{"formula": "hcp Cs", "case": "(0001) face, 17.6 Å film", "xc": "DFT (PBEsol)", "remark": "doubtful: it includes the strain energy of another functional's geometry", "surface energy γ [J/m2]": 0.1}
{"formula": "Hf3SSe2Te3", "sg": "P3m1", "case": "neutral selenium-site vacancy (site 1 of 2), 36-atom cell", "xc": "r2SCAN+D3(BJ)", "DOS within ~0.4 eV of EF [states/eV per atom]": 0.278}
{"formula": "Ti2PtPdSi2", "sg": "Pmn21", "xc": "DFT (PBE)", "computed Eg [eV]": 0.0}
{"formula": "TiHf2NbO8", "sg": "C2/m", "case": "oxygen-site fluorine (next to 2 Hf and 1 Nb), 12.5% F", "xc": "r2SCAN meta-GGA", "remark": "doubtful: the average over energy may be far from the value at the Fermi level itself, and can even change the other way", "DOS within ~0.4 eV of EF [states/eV per atom]": 0.315}
{"formula": "rock-salt HfN", "sg": "Fm-3m", "case": "neutral B interstitial, 54-atom cell, Hf-rich", "xc": "optB88-vdW", "remark": "doubtful: it includes the strain energy of another functional's geometry", "ΔEf [eV]": 3.4}
{"formula": "LiNbO3-type MgSiO3", "case": "(11-20) face, 7.3 Å film", "xc": "DFT (PBE)", "E_vac − E_CBM [eV]": 3.1}
{"formula": "ordered Mg0.5Zn0.5Sn0.5Ge0.5O3", "sg": "R3", "xc": "rigid-ion Morse (force field)", "isotropic shear modulus μ (Hill approximation) [GPa]": 73.73, "E_VRH [GPa]": 192.0, "elastic modulus C11 [GPa]": 329.7, "elastic modulus C12 [GPa]": 129.2, "elastic modulus C13 [GPa]": 78.90, "elastic modulus C33 [GPa]": 246.9}
{"formula": "CuInS2", "sg": "P63/mmc", "case": "(11-20) face, 9.8 Å film", "xc": "r2SCAN meta-GGA", "ionization potential [eV]": 5.6, "measured": "CuInS2 (I-42d): ionisation energy = 5.05 eV"}
{"formula": "Sb4SeTe5", "sg": "C2/m", "xc": "DFT (PBEsol)", "cell volume per atom [Å3/atom]": 31}
{"formula": "In5AlSb6", "sg": "P1", "case": "indium-site silicon (site 1 of 5), 1 in 10", "xc": "LAK", "remark": "doubtful: it includes the strain energy of another functional's geometry", "energy of substitution [eV]": 1.8}
{"formula": "GaAlPSb", "sg": "R3m", "xc": "PET-MAD-S 1.6+D3(BJ) (machine-learned potential)", "bulk modulus K [GPa]": 66}
{"formula": "ordered MgSn0.5Ge0.5O3", "sg": "R3", "xc": "rigid-ion Morse (force field)", "cell volume per atom [Å3/atom]": 11}
{"formula": "WIrO4", "sg": "I41md", "case": "neutral W vacancy, 24-atom cell, from the pure elements", "xc": "DFT (PBEsol)", "remark": "doubtful: it includes the strain energy of another functional's geometry", "ΔEf [eV]": 3.4}
{"formula": "low quartz (SiO2)", "case": "(0001) face, 7.3 Å film", "xc": "r2SCAN+rVV10", "computed minimum vertical band gap [eV]": 3.994, "measured": "bulk SiO2 (P42/mnm): optical gap = 8.75 eV (single crystal, 290 K, optical absorption threshold)"}
{"formula": "ordered TiSi0.5Ge0.5", "sg": "Pmmm", "case": "neutral silicon-site vacancy, 32-atom cell", "xc": "DFT (PBE)", "DOS within ~0.4 eV of EF [states/eV per atom]": 0.741}
{"formula": "Nb4C3", "sg": "R-3m", "case": "neutral carbon-site vacancy (site 2 of 2), 28-atom cell", "xc": "r2SCAN meta-GGA", "DOS within ~0.4 eV of EF [states/eV per atom]": 0.433}
{"formula": "LiCuCl2", "sg": "P3m1", "xc": "DFT (PBE)", "cell volume per atom [Å3/atom]": 20}
{"formula": "Se", "sg": "P3121", "case": "neutral interstitial hydrogen, under -1% of biaxial strain in the (0001) plane, 27-atom cell", "xc": "PBE+D3(BJ)", "computed gap between the highest occupied and lowest unoccupied levels [eV]": 0.000}
{"formula": "BaCd2CTe", "sg": "P3m1", "case": "(11-20) face, 8.8 Å film", "xc": "DFT (PBE)", "average distance from each atom to its closest neighbor [Å]": 2.444, "z_max − z_min of the slab's atomic positions [Å]": 8.630, "minimum nearest-neighbour distance [Å]": 2.177}
{"formula": "face-centered cubic Sn", "case": "(111) face, 5.6 Å film", "xc": "DFT (PBE)", "workfunction [eV]": 4.0, "measured": "Sn (phase not stated): work function = 4.42 eV (polycrystal, not well substantiated, contact potential difference)"}
{"formula": "ilmenite NiTiO3", "sg": "R-3", "xc": "DFT (PBE)", "remark": "not the ground state", "maximum local spin moment [Bohr magnetons]": 1.555, "measured": "ordered moment = 2.2 μB (trigonal, for Ni, 4.2 K)"}
{"formula": "GeSi3O8", "sg": "Cmmm", "case": "neutral Ge-on-Si antisite (site 1 of 2), 24-atom cell", "xc": "DFT (PBE)", "average outward movement of the atoms coordinating the defect site [Å]": 0.068, "maximum host-atom displacement Δr_max [Å]": 0.086}
{"formula": "MgCdZnO3", "sg": "P3m1", "case": "neutral cadmium-site vacancy, 24-atom cell", "xc": "r2SCAN0+D4", "computed width of the largest electronic gap close to EF [eV]": 2.063, "computed gap between the highest occupied and lowest unoccupied levels [eV]": 0.942, "net spin magnetic moment per cell [Bohr magnetons]": 2, "maximum local spin moment [Bohr magnetons]": 0.413}
{"formula": "Sr6GaN5", "sg": "P63/mcm", "case": "nitrogen-site carbon (3-fold site), 1 in 10", "xc": "DFT (PBEsol)", "remark": "doubtful: it includes the strain energy of another functional's geometry", "energy of substitution [eV]": 3.3}
{"formula": "α-Ga2O3", "sg": "R-3c", "xc": "DFT (PBE)", "ρ [g/cm³]": 6.188, "average distance from each atom to its closest neighbor [Å]": 1.952, "a-axis lattice constant [Å]": 5.058, "lattice parameter c [Å]": 13.62, "average distance from Ga to its 6 nearest neighbors [Å]": 2.028, "measured": "density = 6.44 g/cm³ (α, X-ray density), a = 4.982, c = 13.433 Å (powder)"}
{"formula": "CsAgO", "sg": "I4/mmm", "xc": "PBE+D3(BJ)", "cell volume per atom [Å3/atom]": 27, "measured": "volume = 26.96 Å³/atom (diffraction)"}
{"formula": "LiSbSe2", "sg": "P21/m", "xc": "DFT (PBE)", "a-axis lattice constant [Å]": 5.796, "b-axis length [Å]": 5.746, "lattice parameter c [Å]": 5.948}
{"formula": "Fe2Ni", "case": "(10-10)-cut slab, about 10 Å thick ({211} on the underlying cubic axes)", "xc": "PW91", "DOS within ~0.2 eV of EF [states/eV per atom]": 1.064, "DOS spin polarization near EF [%]": -63.29, "maximum local spin moment [Bohr magnetons]": 2.820}
{"formula": "Zr4TiCN4", "sg": "Immm", "xc": "r2SCAN meta-GGA", "ΔEf [eV/atom]": -1.8}
{"formula": "ScInN2", "sg": "P4/mmm", "xc": "DFT (PBEsol)", "cell volume per atom [Å3/atom]": 12}
{"formula": "cubic SrTiO3", "case": "neutral titanium-on-strontium antisite, 40-atom cell, from the pure elements", "xc": "DFT (PBEsol)", "ΔEf [eV]": 5.0}
{"formula": "hexagonal close-packed Re", "case": "(11-20) face, 6.9 Å film", "xc": "DFT (PBE)", "surface energy γ [J/m2]": 3.2}